Calculated properties

With r2SCAN, we obtain for MgGeBi2 (I-42d) a lowest Γ-point phonon frequency excluding acoustic modes (imaginary reported as negative) of 26.93 cm⁻¹.
Calculations on Pd4S (P-421c) (-1% axial strain in the [110] direction) with r2SCAN yield an a-axis length of 5.133 Å, a c-axis lattice parameter of 5.643 Å, a mass density of 10.23 g/cm^3, an average distance from each atom to its closest neighbor of 2.337 Å, a minimum first-shell coordination distance d_min of Pd of 2.330 Å and a d_max from Pd to its first coordination shell of 2.502 Å. Experiment gives unstrained Pd4S (P-421c) a density of 10.27 g/cm³ (single crystal, 298 K). Experiment gives unstrained Pd4S (tetragonal, Pd4Se type, P-421c) a = 5.115, c = 5.59 Å.
With r2SCAN+SOC, we obtain for In3AsS3 (Cm) (remark: doubtful: it includes the strain energy of another functional's geometry) a heat of formation of -0.62 eV atom⁻¹.
With PBEsol, we obtain for In2Al3GaAs4P2 (Cm) an average volume per atom of 23.6 Å³ per atom.
Calculations on Li2MgZnH6 (R3) with PBEsol yield a calculated bandgap energy of 2.14 eV.
With HSE06, we obtain for La2Ge2Se (R-3m) a B0 of 67 GPa.
With rVV10, we obtain for LaBrI2 (Cmcm) (biaxial ε∥ = -1.5%, (010) plane) (remark: without LO-TO splitting) an ω_max(Γ) of 160 cm⁻¹.
Calculations on Cd2HgS3 (P-4m2) with HSE06 yield a calculated bandgap energy of 1.47 eV.
Calculations on Mg6In2N (P4/mmm) with PBEsol+SOC yield a calculated bandgap energy of 0.00 eV.
With r2SCAN, we obtain for Sc4LaBi3O12 (P1) a total (electronic + ionic) dielectric constant of 36.2.
Calculations on W2Ni (I4/mcm) with r2SCAN yield a density of states N(E) averaged over approximately EF ± 0.4 eV of 0.881 states/eV per atom.
With HSE06, we obtain for Fe2NiGa inverse Heusler alloy an average volume per atom of 12.1 Å³ per atom. In experiments on Fe2NiGa (Fm-3m), the volume is 12.07 Å³/atom (diffraction).